Simulation summary

At the revPBE+D3 level, triclinic Cu₆La₄MnS₁₀ [#2] (remark: D3 may have made this false) shows a lattice constant a of 6.362 Å, a lattice constant b of 7.229 Å, a lattice constant c of 8.710 Å, a cell angle α of 83.24 degrees, a cell angle β of 74.36 degrees and a cell angle γ of 89.98 degrees.
Experimentally, EuMnO3 (Pnma) has a = 5.866, b = 7.448, c = 5.34 Å (diffraction, on the paper's own axes). According to BLYP, EuMnO3 [Pnma] has a lattice constant a of 5.546 Å, a lattice constant b of 7.767 Å and a lattice constant c of 5.479 Å.
Experiment gives EuGa2Se4 (Fddd) a = 12.736, b = 21.336, c = 21.579 Å (diffraction, on the paper's own axes). According to vdW-DF3-opt2, orthorhombic EuGa₂Se₄ [#70] has a lattice constant a of 12.824 Å, a lattice constant b of 21.153 Å and a lattice constant c of 21.315 Å.
Experimentally, Re (P63/mmc) has a = 2.761, c = 4.458 Å (diffraction). At the RPBE level, hcp Re [P63/mmc] shows a lattice constant a of 2.784 Å and a lattice constant c of 4.501 Å.
Experiment gives Mn2Ti (P63/mmc) a = 4.825, c = 7.917 Å (C14). According to r2SCAN+rVV10, Mn₂Ti Laves phase has a lattice constant a of 4.956 Å and a lattice constant c of 7.867 Å.
Experiment gives Ge3Lu5 (P63/mcm) a = 8.24, c = 6.17 Å (hexagonal). According to HSE06+D3, hexagonal Ge₃Lu₅ [#193] has a lattice constant a of 8.179 Å and a lattice constant c of 6.097 Å.
Measurements on O4PTm (I41/amd) find a = 6.83, c = 5.98 Å (xenotime, single crystal, single-crystal X-ray diffraction). According to BEEF-vdW, xenotime O₄PTm has a lattice constant a of 6.899 Å and a lattice constant c of 6.008 Å.
In the lab, PrH2 (Fm-3m) shows a = 5.516 Å (fluorite, 298 K). At the PBEsol level, PrH2 [Fm-3m] shows a lattice constant a of 5.495 Å.
Experiment gives BFeO4Pb (Pnma) a = 6.984, b = 5.974, c = 8.345 Å (diffraction, on the paper's own axes). At the rVV10 level, orthorhombic BFeO₄Pb [#62] shows a lattice constant a of 6.574 Å, a lattice constant b of 5.983 Å and a lattice constant c of 8.878 Å.
When Te (P3121) is measured, a = 4.451, c = 5.926 Å (trigonal chain structure, x-ray diffraction). According to HSE06, Te-I has a lattice constant a of 4.616 Å and a lattice constant c of 5.818 Å.
In experiments on HfRu (Pm-3m), a = 3.233 Å (diffraction). According to r2SCAN+D4, B2 HfRu [#221] has a lattice constant a of 3.226 Å.
In experiments on Bi4O12Si3 (I-43d), a = 10.3 Å (eulytite, neutron diffraction). At the vdW-DF-cx level, eulytine (Bi₄O₁₂Si₃) shows a lattice constant a of 10.276 Å.
Experiment gives AlNdO3 (R-3c) a = 5.339, c = 12.996 Å (diffraction). According to RPBE, AlNdO₃ perovskite [#167] has a lattice constant a of 5.429 Å and a lattice constant c of 13.126 Å.
In experiments on Pd3Y (Pm-3m), a = 4.074 Å (AuCu3 I type (L1_2)). According to HSE06+D3, L12 Pd₃Y has a lattice constant a of 4.019 Å.
In the lab, Ge2Na2Se6Zn (I4/mcm) shows a = 7.757, c = 18.734 Å (293 K, diffraction). At the HSE06 level, tetragonal Ge₂Na₂Se₆Zn [#140] shows a lattice constant a of 7.927 Å and a lattice constant c of 18.948 Å.
As measured, P2Si (Pa-3) has a = 5.705 Å (pyrite). At the vdW-DF-cx level, pyrite-type P₂Si shows a lattice constant a of 5.715 Å.
Experiment gives B2Mn (P6/mmm) a = 3.009, c = 3.037 Å (hexagonal). At the rVV10 level, AlB2-type B₂Mn [#191] shows a lattice constant a of 2.995 Å and a lattice constant c of 2.964 Å.
Experiment gives Cs2Ge3Se8Zn (P212121) a = 7.576, b = 12.619, c = 17.654 Å (293 K, diffraction, on the paper's own axes). According to MS2, orthorhombic Cs₂Ge₃Se₈Zn [#19] has a lattice constant a of 7.624 Å, a lattice constant b of 13.253 Å and a lattice constant c of 17.758 Å.
Experiment gives Rh2Y (Fd-3m) a = 7.459 Å (C15 Cu2Mg type). At the HSEsol level, cubic Rh₂Y [#227] shows a lattice constant a of 7.405 Å.
Experimentally, Cs3Cu2I5 (Pnma) has a = 10.147, b = 11.675, c = 14.386 Å (diffraction, on the paper's own axes). According to PBE0, orthorhombic Cs₃Cu₂I₅ [#62] has a lattice constant a of 10.382 Å, a lattice constant b of 11.776 Å and a lattice constant c of 14.729 Å.
Measurements on CuGaTe2 (I-42d) find a = 6.013, c = 11.93 Å (chalcopyrite, 298 K). At the r2SCANh level, chalcopyrite CuGaTe₂ [#122] shows a lattice constant a of 6.035 Å and a lattice constant c of 11.967 Å.
In the lab, Ge3Ta5 (I4/mcm) shows a = 6.599, c = 12.01 Å (α). At the optB88-vdW level, tetragonal Ge₃Ta₅ [#140] shows a lattice constant a of 6.662 Å and a lattice constant c of 12.071 Å.
Experiment gives MnRu2Si (Fm-3m) a = 5.887 Å (powder). According to BEEF-vdW, L21 MnRu₂Si has a lattice constant a of 5.925 Å.
As measured, Ba2S4Zr (I4/mmm) has a = 4.854, c = 15.911 Å (single crystal, 100 K, single-crystal X-ray diffraction). According to r²SCAN, tetragonal Ba₂S₄Zr [#139] has a lattice constant a of 4.984 Å and a lattice constant c of 15.891 Å.
In experiments on CdIn2S4 (Fd-3m), a = 10.86 Å (spinel). At the r²SCAN level, CdIn2S4 [Fd-3m] shows a lattice constant a of 10.912 Å.
Experiment gives STh (Fm-3m) a = 5.682 Å (face-centred cubic). According to OFR2, cubic STh [#225] has a lattice constant a of 5.676 Å.
Experimentally, NbO2 (I41/a) has a = 13.7, c = 5.99 Å (powder neutron diffraction). According to r2SCAN+rVV10, α-NbO₂ [#88] has a lattice constant a of 13.692 Å and a lattice constant c of 5.984 Å.
Experimentally, ClIn (P213) has a = 12.37 Å (cubic). At the PBE level, α-ClIn shows a lattice constant a of 12.598 Å.
Measurements on CoP3 (Im-3) find a = 7.707 Å. According to HSE06, skutterudite CoP₃ has a lattice constant a of 7.657 Å.
At the PBE0 level, NbSe3 [P21/m] shows a lattice constant a of 10.599 Å, a lattice constant b of 3.487 Å, a lattice constant c of 15.970 Å and a cell angle β of 110.80 degrees.
Measurements on Al13Fe4 (C2/m) find a = 15.495, b = 8.084, c = 12.491 Å (monoclinic, powder XRD, on the paper's own axes). According to r2SCAN+D4, monoclinic Al₁₃Fe₄ has a lattice constant a of 15.290 Å, a lattice constant b of 7.987 Å, a lattice constant c of 12.311 Å and a cell angle β of 107.75 degrees.
In experiments on InNi2Ti (Fm-3m), a = 6.098 Å (X-ray diffraction). At the vdW-DF2 level, cubic InNi₂Ti [#225] shows a lattice constant a of 6.271 Å.